First-principles data

Q: What does r²SCAN give for CoNi2Pd (P2/m)?
A: The density of states within about 0.2 eV of the Fermi level is 0.918 states/eV per atom, the mean Fermi velocity is 3.264 10⁵ m/s, the spin polarisation near the Fermi level is -70.23 % and the largest spin moment on one atom is 2.011 μB.

Experiment gives MoSSe (Janus 1H monolayer, P3m1) an optical gap of 1.75 eV (monolayer, 77 K, photoluminescence).
Q: What does HSE06+D3(BJ) give for MoSSe (P6_3mc, #186)?
A: The computed band gap is 1.18 eV.

Experimentally, NbO2 (distorted rutile (alpha), I41/a) has a bulk modulus of 230 GPa (powder, equation of state from x-ray diffraction).
Q: What does SevenNet-0 (machine-learned potential) give for rutile niobium dioxide (P4_2/mnm, #136)?
A: The bulk modulus is 221 GPa.

Q: What does GGA-PBEsol give for BaCaTi2O6 (Pm) (at 8 GPa)?
A: The electron effective mass is 0.56 m_e.

Task: estimate the TPSS result for BaPd2PAs (P4/mmm, #123) ((001)-plane biaxial strain: +2%) (remark: doubtful).
Answer: density of states within about 0.2 eV of the Fermi level 0.346 states/eV per atom

Q: What does rev-vdW-DF2 give for Sb4NCl (P3m1, #156)?
A: The density is 6.088 g/cm³, the mean distance to the nearest neighbour is 2.731 Å, the lattice constant a is 3.789 Å, the lattice constant c is 23.54 Å and the mean distance from the Cl site to its first shell of neighbours is 3.425 Å.

Task: estimate the LDA result for Cd2PCl (P3m1, #156).
Answer: formation energy -0.36 eV/atom

Q: What does r²SCAN give for ordered PbSn0.5Ge0.5 (P-4m2, #115) (under uniaxial strain of -1% in the [110] direction)?
A: The computed band gap is 0.00 eV.

Task: estimate the PET-OMat-S (machine-learned potential) result for tungsten disilicide (P6_422, #181) (lattice fixed to that of TaSi2).
Answer: elastic constant C44 110.6 GPa

Task: estimate the GLLB-SC result for ordered Sn0.1Si0.4Ge0.5 (I-4, #82).
Answer: computed band gap 0.95 eV

Q: What does MACE-MPA-0 (machine-learned potential) give for K4PbI6 (Pbam, #55)?
A: The lowest optical phonon at the zone centre (negative if imaginary) is 10.22 cm⁻¹.

Task: estimate the PET-MAD-S 1.6 (machine-learned potential) result for HfMo2N3 (C2/m, #12) (C2/m-type order, 50% pairs of dissimilar atoms).
Answer: formation energy -0.91 eV/atom

Q: What does SevenNet-l3i5 (machine-learned potential) give for Sr2FeI6 (Fm-3m, #225)?
A: The formation energy is -1.03 eV/atom.

Task: estimate the GGA-PBEsol result for TbAg2Ga (Fm-3m, #225) (under uniaxial strain of -0.8% in the [001] direction).
Answer: density of states within about 0.2 eV of the Fermi level 1.983 states/eV per atom, mean Fermi velocity 1.321 10⁵ m/s, spin polarisation near the Fermi level -82.48 %, largest spin moment on one atom 5.759 μB, energy relative to the unstrained cell 0.111 meV/atom and uniaxial stress, positive in tension -0.206 GPa

Task: estimate the PBE+D3 result for BiSbSeTe2 (P1, #1) (applied [100]–[001] shear of +6.75%) (remark: doubtful: the gap is so narrow that the bands may be crossed or inverted).
Answer: computed band gap 0.12 eV

Task: estimate the rev-vdW-DF2 result for MoPF (P-6m2, #187).
Answer: volume 14.9 Å³/atom